Within BEEF-vdW, Pb2TeSe6 in No. 162 is found to have a volume of 27.8 Å³/atom. Within TM, Sb2Te3 in R-3c (+2% uniaxial strain along [1-100]) is found to have a volume of 34.2 Å³/atom. Experiment gives unstrained Sb2Te3 (R-3m) a volume of 31.24 Å³/atom (diffraction). Within TM, LaPtSbO6 in P312 is found to have a volume of 14.0 Å³/atom. Within MEAM (force field), Cr3Fe in Cmcm (-0.8% biaxial strain in the (001) plane) is found to have a volume of 11.8 Å³/atom. Within MACE-MPA-0 (machine-learned potential), PdAgCsSe2 in No. 44 is found to have a volume of 31.6 Å³/atom. Within DFT-PBEsol, ZnSr4 in No. 139 ((100)-plane biaxial strain: +1.2%) is found to have a volume of 42.7 Å³/atom. Within DFT-HSE06, Cd3MgS3Se in No. 25 is found to have a volume of 20.4 Å³/atom. Within DFT-PBEsol, TiNi4Zn2Ge in Immm is found to have a volume of 12.0 Å³/atom. Within PET-MAD-S 1.6 (machine-learned potential), PdSnTeSe3 in P21 (+1% uniaxial strain along [010]) is found to have a volume of 27.4 Å³/atom. Ni9AlSn2 in I4/mmm (I4/mmm order with 67% unlike pairs) was studied in DFT-r2SCAN, where its volume equals 12.1 Å³/atom. Within DFT-PBEsol, Al2SiO in No. 122 is found to have a volume of 15.4 Å³/atom. Nb3TiS4Se4 in No. 156 (at a pressure of 3 GPa) was studied in rVV10, where its volume equals 20.3 Å³/atom. ordered In0.875Al0.125Sb in No. 38 was studied in DFT-HSE06, where its volume equals 34.3 Å³/atom. Zn2Rh4TiGe in No. 123 was studied in PET-MAD-S 1.6 (machine-learned potential), where its volume equals 13.7 Å³/atom. Within DFT-PBEsol, D03-ordered AlFe3 is found to have a volume of 11.3 Å³/atom. Rh2ZnNiBi8 in I4/mmm was studied in DFT-HSE06, where its volume equals 25.2 Å³/atom. Within DFT-r2SCAN, AlIn2N2As in No. 156 ((0001)-plane biaxial strain: +1%) is found to have a volume of 17.7 Å³/atom. PbAs2S4 in No. 166 was studied in rev-vdW-DF2, where its volume equals 21.9 Å³/atom. Measurements on PbAs2S4 (Pnma) find a volume of 23.16 Å³/atom (diffraction). Within DFT-r2SCAN, B82 InNi2 is found to have a volume of 13.6 Å³/atom. In the lab, it shows a volume of 13.56 Å³/atom (diffraction). Ru2VTi3Si4 in No. 38 was studied in DFT-r2SCAN, where its volume equals 14.3 Å³/atom. Na2CO3 in No. 194 ((0001)-plane biaxial strain: -1%) was studied in PET-OMat-S (machine-learned potential), where its volume equals 12.6 Å³/atom. Experimentally, unstrained Na2CO3 (C2/m) has a volume of 11.39 Å³/atom (110 K, diffraction). Within r2SCAN+rVV10, InBiO4 in Cmcm is found to have a volume of 14.9 Å³/atom. Within CHGNet 0.3.0 (machine-learned potential), infinite-layer CuSrO2 ([001] axis strained uniaxially by -0.75%) is found to have a volume of 13.5 Å³/atom. Within DFT-r2SCAN, Ge6Si5C3 in No. 8 ([001] axis strained uniaxially by -2%) is found to have a volume of 16.5 Å³/atom.